When a neutral C-site vacancy (VC) (next to 1 Nb and 3 Si) in NbSiC2 (R3m, No. 160) (28-atom supercell, elemental reference states) is calculated with PET-OMAD-S (machine-learned potential), the formation energy is 1.4 eV. When the (11-20) facet of gallium aluminum arsenide GaAl2As3 (P3m1, No. 156) (t_film = 4.0 Å) is calculated with HSE06@PBE, the electron affinity is 3.4 eV. When GaIn3Te2Se2 (C2, No. 5) is calculated with DFT-HSE06, the computed band gap is 0.7 eV. We ran HSEsol on a freestanding sheet of C and found that its computed band gap is 0.0 eV. We ran DFT-PBE on CaHF (110) (F-43m, No. 216) (t_film = 5.8 Å) and found that its distance between the film's outermost nuclei is 4.039 Å and its shortest distance between two atoms is 2.246 Å. When wurtzite ZnTe (P6_3mc, No. 186) is calculated with DFT-PBE (remark: doubtful: it includes the strain energy of another functional's geometry), the formation energy is -0.4 eV per atom. When ZnTe (F-43m) is measured, the formation enthalpy is -119.2 kJ/mol (experimental value from handbooks). When a slab model of the (100) surface of niobium manganese germanide NbMnGe4 (thickness ≈ 8 Å, indexed as {001} in the underlying tetragonal cell, Sn substituted for the outermost Ge) is calculated with DFT-r2SCAN, the magnetic moment is 0.5 μB per atom. When the (110) facet of lithium silver fluoride LiAgF2 (I-42d, No. 122) (t_film = 9.2 Å) is calculated with HSE06@PBE, the computed smallest direct gap is 3.596 eV. We ran PET-OMat-S+D3(BJ) (machine-learned potential) on I substituting for Te (6-fold site) in InSbSeTe2 (R3m) (1 in 14) and found that its substitution energy is -0.6 eV. We ran HSE06@PBE on a freestanding sheet of SnSO4 (Pnma, No. 62) (N = 2 layers) and found that its ionization energy is 8.8 eV. We ran DFT-PBEsol on the (11-20) facet of gallium aluminum arsenide Ga3AlAs4 (P3m1, No. 156) (t_film = 10.1 Å) and found that its electron affinity is 3.8 eV. When a neutral Se-site vacancy (VSe) (site 5 of 7) in Ga8TeSe7 (P3m1, No. 156) (48-atom supercell, elemental reference states) is calculated with MACE-MPA-0 (machine-learned potential) (remark: doubtful: it includes the strain energy of another functional's geometry), the formation energy is 2.6 eV.